Simulation summary

- tetragonal SrCu₂O₂ (I4₁/amd, no. 141), uniaxially strained by -1% along [001]: B1WC calculated band-gap energy 3.13 eV [observed: SrCu2O2 (I41/amd): optical gap 3.34 eV (at an unstated temperature, by spectroscopic ellipsometry, on a polycrystal)]
- orthorhombic Ca₂PSb₂ (Immm, no. 71): PBEsol ΔEf -0.77 eV atom⁻¹
- In2CdF4 (I4/mmm), +3.6% biaxial strain in the (001) plane: rVV10 (remark: without LO-TO splitting) top zone-centre optical mode 338 cm-1
- Hf4BN (Cmmm): PBEsol cell volume per atom 16.2 Å3/atom